Sn2GeSi3C6 (P-62m) was studied in r2SCAN+rVV10, where its mean atomic volume equals 16.3 Å³ per atom.
A (100) film of SnO2 (about 7 Å thick) was studied in DFT-LDA, where its calculated band gap Eg equals 1.48 eV.
Within GGA-PBEsol, the (001) surface of ScAlO3 (C2/m) (17.3 Å film) is found to have an EA of 3.14 eV.
Bi(Te) (next to 1 Ag, 1 Al and 2 Cd) in AgCd2AlTe4 (Pmm2) (substitution level 1/16) was studied in PBE+D4 (remark: doubtful), where its density of states within about 0.4 eV of the Fermi energy equals 0.128 states/eV per atom.
NaPd3 (I4/mmm) was studied in GGA-PBEsol, where its cell parameter a equals 3.935 Å and its cell length c equals 7.922 Å.
TaNbW2S7O (Cm) was studied in r²SCAN, where its average distance between O and its 3 nearest neighbours equals 2.072 Å and its average distance between S and its 3 nearest neighbours equals 2.439 Å.
Within DFT-LDA, zirconium nitride(10-10) surface (P63/mmc) (t_film = 5.5 Å) is found to have a density of states within about 0.2 eV of the Fermi energy of 0.470 states/eV per atom.
ordered Ga1.5Al4.5O8N (P1) (short dopant–dopant distance) was studied in DFT-LDA (remark: doubtful: it includes the strain energy of another functional's geometry), where its E_int of the pair (< 0 for attraction) equals 0.319 eV.
Within vdW-DF-C09, a neutral Al vacancy (3-fold site) in Al2NP (R3m) (28-atom cell, from the pure elements) (remark: doubtful: it includes the strain energy of another functional's geometry) is found to have a defect formation enthalpy ΔHf of 3.15 eV.
hcp lanthanum(0001) surface (t_film = 15.2 Å) was studied in GGA-PBE, where its mean nearest-neighbor separation equals 3.694 Å, its vertical distance between the film's topmost and bottommost nuclei equals 12.11 Å and its minimum distance between any two atoms equals 3.670 Å.
V substituting for Sn (site 1 of 3) in Sn3Ge2SiN8 (Pm) (16.7% V) was studied in r2SCAN0 (remark: doubtful), where its calculated maximum bandgap in the neighbourhood of the Fermi energy equals 3.078 eV.
face-centered cubic aluminum(111) surface (t_film = 9.2 Å) was studied in RPBE+D3, where its WF equals 4.00 eV. Experiment gives it a work function of 4.23 eV (single crystal, (111) face, photoelectric threshold).
Al6As3PSb2 (C2) was studied in PBE0 (remark: doubtful: it includes the strain energy of another functional's geometry), where its mixing energy relative to Al3As2Sb and Al3P2Sb in the I-4m2 structure equals 1.435 meV/atom.
Within DFT-LDA, a (110) surface slab of ordered Ga0.5Al0.5N (around 8 Å thick, {100} surface in the parent cubic setting, substitutional B on the outermost Al sites) is found to have a density of states within about 0.2 eV of the Fermi energy of 0.112 states/eV per atom.
alpha-cesium lead iodide was studied in SevenNet-0 (machine-learned potential), where its mean atomic volume equals 52.4 Å³ per atom. When CsPbI3 (Pnma) is measured, the volume is 44.51 Å³/atom (295 K, diffraction).
Within PW91, a (100) film of Pt2GeSi (about 8 Å thick ({110} on the underlying tetragonal axes), with Pd for the outermost Ge) is found to have a density of states within about 0.2 eV of the Fermi energy of 0.614 states/eV per atom.